Calculated properties

NaPF6 (space group Fm-3m), (001) surface, 11.7 Å film by PET-MAD-S 1.6 (machine-learned potential) => surface energy γ 0.16 J m-2
3R-CaSi2 (space group R-3m), (11-20) surface, 9.5 Å film by DFT (PBEsol) => theoretical E<sub>g</sub> 0.00 eV; vs experimental value: bulk CaSi2 (3-layer polytype, R-3m): band gap = 0 eV (metallic, no gap)
TaNbGa<sub>6</sub> (space group Cmme) by DFT (PBE) => unit-cell parameter a 5.420 Å, cell parameter along the b axis 8.781 Å, c-axis length 10.84 Å, theoretical density 8.913 g cm⁻³, mean nearest-neighbour distance 2.706 Å, shortest interatomic distance 2.698 Å
Zr<sub>2</sub>N (space group P4<sub>2</sub>/mnm), Hf atom occupying a Zr lattice site (HfZr), 1 in 16 by r2SCAN+rVV10 (remark: doubtful: it includes the strain energy of another functional's geometry) => ΔE<sub>sub</sub> 0.01 eV
Mg3CdO4 (space group P4/mmm), Cl substituting for O (site 2 of 3), under -1% of biaxial strain in the (001) plane, 1 in 16 by DFT (PBEsol) => theoretical maximum gap around the Fermi energy 0.687 eV, theoretical highest occupied to lowest unoccupied eigenvalue gap 0.000 eV
SrPd<sub>2</sub>PAs (space group P4mm) by PET-OMat-S (machine-learned potential) => Voigt–Reuss–Hill shear modulus 32.35 GPa, E<sub>Hill</sub> 85.51 GPa, elastic stiffness constant C<sub>11</sub> 133.9 GPa, elastic stiffness constant C<sub>12</sub> 46.38 GPa, elastic stiffness constant C<sub>13</sub> 55.35 GPa, elastic stiffness constant C<sub>33</sub> 138.0 GPa
TaMoSSe<sub>3</sub> (space group P3m1), N atom occupying a S lattice site (NS), 1 in 4 by rev-vdW-DF2 => ΔE<sub>sub</sub> 1.95 eV
FeCu (space group P4/mmm) by DFT (PBE) => mean density of states in a window of roughly ±0.4 eV centred on E<sub>F</sub> 0.847 states/eV per atom, spin polarisation in the vicinity of the Fermi level -51.72 %, largest on-site spin moment 2.496 μB; vs experimental value: Fe0.5Cu0.5 (alloy, Fm-3m): ordered moment = 2.35 μB (for Fe, low-temperature saturation magnetization)
TiPI (space group P3m1), sheet, 1 layer by HSE06 hybrid DFT (remark: doubtful) => ionisation energy 5.06 eV
Au2AlSn (space group P-6m2) by SevenNet-0 (machine-learned potential) (remark: doubtful: it relaxed to a cell whose proportions differ from the given one's by over 8%) => Voigt–Reuss–Hill shear modulus 3.97 GPa, E<sub>Hill</sub> 11.71 GPa, elastic stiffness constant C<sub>11</sub> 73.65 GPa, elastic stiffness constant C<sub>12</sub> 72.14 GPa, elastic stiffness constant C<sub>13</sub> 75.06 GPa, elastic stiffness constant C<sub>33</sub> 96.79 GPa
Cu<sub>2</sub>Au<sub>7</sub>Zn<sub>3</sub> (space group P-62m) by DFT-LDA => volume per atom 15.1 Å³ per atom
Co<sub>4</sub>SiGe<sub>3</sub>(010) slab (space group Cm), 7.3 Å film by r2SCAN meta-GGA => work function φ 4.83 eV
Pd2GeSi (space group Pmn21) by PET-OMat-S (machine-learned potential) => Voigt–Reuss–Hill shear modulus 44.80 GPa, E<sub>Hill</sub> 121.0 GPa, polycrystalline Poisson's ratio ν (Hill average) 0.350, longitudinal sound speed in the polycrystalline material 4.861 km s⁻¹, S-wave velocity of the polycrystalline material 2.335 km s⁻¹, θ<sub>D</sub> from the mean sound velocity 311.2 K
RbAuSe (space group Cmcm), neutral Rb-on-Au antisite (RbAu), under +1.5% of biaxial strain in the (001) plane, 24-atom cell by DFT (PBEsol) => avg. 1NN radial relaxation around the defect (+ outward, − inward) 0.636 Å, max. displacement of host atoms 0.636 Å
α-Si3N4 (space group P31c), S substituting for N (site 1 of 4), 1 in 16 by PW91 (remark: doubtful: it includes the strain energy of another functional's geometry) => ΔE<sub>sub</sub> 5.52 eV
Ge<sub>2</sub>BiSbTe<sub>5</sub>(010) slab (space group Cm), 12.1 Å film by DFT (PBEsol) => surface energy γ 0.22 J m-2
ScSnGeSbSe<sub>5</sub> (space group P3m1) by rVV10 => unit-cell parameter a 4.074 Å, c-axis length 16.43 Å, theoretical density 5.296 g cm⁻³, mean nearest-neighbour distance 2.818 Å, mean interatomic distance between selenium and its 3 nearest neighbouring atoms 2.825 Å
Si<sub>2</sub>CO<sub>2</sub> (space group I-4m2) by HSE06@PBE => theoretical smallest valence-to-conduction band gap at the same k-point 4.090 eV
pyrite-type NiS2 (space group Pa-3), neutral Ni-on-S antisite, 24-atom cell, Ni-rich by MS2 (remark: doubtful: it includes the strain energy of another functional's geometry) => formation energy 0.76 eV
Li2Pt3SN8 (space group R-3m) by r2SCAN meta-GGA => formation energy per atom 0.65 eV/atom
Ca<sub>2</sub>MgPdZn(100) slab (space group Imm2), 4.4 Å film by DFT (PBEsol) => mean nearest-neighbour distance 2.659 Å, z<sub>max</sub> − z<sub>min</sub> of the slab's atomic positions 2.769 Å, shortest interatomic distance 2.459 Å
Ga2Al3As2SbP2 (space group Cm) by DFT (PBE) => theoretical density 3.894 g cm⁻³, mean nearest-neighbour distance 2.442 Å, unit-cell parameter a 21.07 Å, cell parameter along the b axis 4.060 Å, c-axis length 5.737 Å, β (conventional cell) 105.7 deg
Sb<sub>2</sub>O<sub>2</sub>BrI (space group P4mm) by DFT-LDA (remark: doubtful) => directionally averaged hole effective mass (harmonic mean) 0.604 m_0
CuPt-ordered Ga2PAs (space group R3m), (11-20) surface, 4.0 Å film by PBE+D3 (remark: doubtful: it includes the strain energy of another functional's geometry) => surface energy γ 0.67 J m-2